tetragonal Cu2InAlS4 (copper indium aluminum sulfide) [I-4, tetragonal]; BLYP+D3; volume 20.3 Å3/atom
trigonal HfTe2 (hafnium telluride) [P-3m1, trigonal]; PBE+D3(BJ) (remark: doubtful); bare in-plane plasma frequency ω_p,ab 3.277 eV
rhombohedral LaScCO [R3m, rhombohedral], on the lattice of LaLuCO; WC; computed VBM–CBM gap 0.00 eV
MgZn2-type HfAl2, +1.6% biaxial strain in the (0001) plane; PET-MAD-S 1.6 (machine-learned potential); volume 17.4 Å3/atom
monoclinic GeSi2N4 [Pm, monoclinic], -3.6% biaxial strain in the (100) plane; PET-OMAD-S (machine-learned potential); strain energy E_s 37.57 meV atom⁻¹; direction-averaged in-plane stress σ_ip (positive for tension) -15.50 GPa
orthorhombic In4P3As [Pmm2, orthorhombic]; vdW-DF-cx; electron band mass 0.03 m_0
orthorhombic SnGeO4 [Cmmm, orthorhombic]; r2SCAN; computed VBM–CBM gap 1.77 eV
L21 MnFe2Al; PBEsol (remark: not the ground state); lowest optical-branch frequency at the BZ center (negative for an imaginary mode) 247.4 cm⁻¹
rhombohedral KNO3 [R32, rhombohedral]; LDA; energy relative to the Pnma phase 30.58 meV atom⁻¹
rhombohedral HfZr4C2N3 [R-3m, rhombohedral]; PET-OMat-S (machine-learned potential) (remark: without LO-TO splitting); highest-frequency Γ mode without LO–TO splitting 583 cm⁻¹
marcasite-type OsP2 [Pnnm]; PBE; volume 15.0 Å3/atom [expt.: volume = 14.45 Å³/atom (120 K, diffraction)]
orthorhombic SnSi5Ge6 [Pmm2, orthorhombic]; PBEsol; a-axis lattice constant 3.976 angstrom; lattice constant b 11.95 angstrom; c-axis lattice parameter 5.627 angstrom; mass per unit volume 4.316 g/cm³; avg. NN distance r_NN 2.413 angstrom
monoclinic GaLuO3 (gallium lutetium oxide) [Cm, monoclinic]; PBE (remark: doubtful: the cells may differ in a second way, such as a distortion that only some of them made, so their differences needn't come from the stated change); directional harmonic mean hole mass ⟨1/m_h*⟩⁻¹ 2.872 m_0
Cs2CuAlCl6 [Fm-3m], on the lattice of Cs2CuAlBr6; PBE; electron band mass 0.32 m_0
trigonal MnCdSeTe [P3m1, trigonal]; revTPSS; net magnetic moment μ 1.24 μB per atom
monoclinic GeSiN2O [Cm, monoclinic]; PBEsol; volume 12.8 Å3/atom